| Compound | Space group | Case | Functional | Result | measured |
|---|---|---|---|---|---|
| tantalum niobium molybdenum phosphide TaNbMoP3 | Amm2, #38 | - | r2SCAN | density of states within about 0.4 eV of the Fermi level 0.345 states/eV per atom | - |
| Ba2Zr6BCl17 | I4/m, #87 | +1.2% equibiaxial strain in (110) | PBEsol | volume 25.2 Å³/atom | unstrained Ba2Zr6BCl17 (I4/m): volume = 25.01 Å³/atom (diffraction) |
| Co-Ag-Ru compound Co2Ag3Ru | P2/m, #10 | - | PBEsol | formation energy 0.46 eV/atom | - |
| ScGaB2N4 | P-42m, #111 | -0.8% uniaxial deformation along [110] | PBEsol | hole mass (harmonic mean over directions) 1.208 m_e; energy relative to the unstrained cell 0.681 meV/atom; uniaxial stress, positive in tension -2.890 GPa | - |
| Sn2GeSiO8 | Pm, #6 | - | PBEsol | shortest distance from Si to its first shell of neighbours 1.759 Å; longest distance from Si to its first shell of neighbours 1.905 Å | - |
| GeSi4 | C2/m | +1% uniaxial strain along [010] | GFN1-xTB (tight binding) | hole mass (harmonic mean over directions) 0.273 m_e; energy relative to the unstrained cell 0.799 meV/atom; uniaxial stress, positive in tension 1.135 GPa | - |
| CdCl2 | R-3m | - | PBE+D3(BJ) | volume 25.0 Å³/atom | volume = 24.94 Å³/atom (diffraction) |
| ordered WSe0.5Te1.5 | P3m1, #156 | at 2 GPa | PBE+D3(BJ) | lattice constant a 3.414 Å; lattice constant c 13.24 Å; density 10.30 g/cm³; mean distance to the nearest neighbour 2.656 Å; shortest distance from Te to its first shell of neighbours 2.705 Å; longest distance from Te to its first shell of neighbours 2.715 Å | - |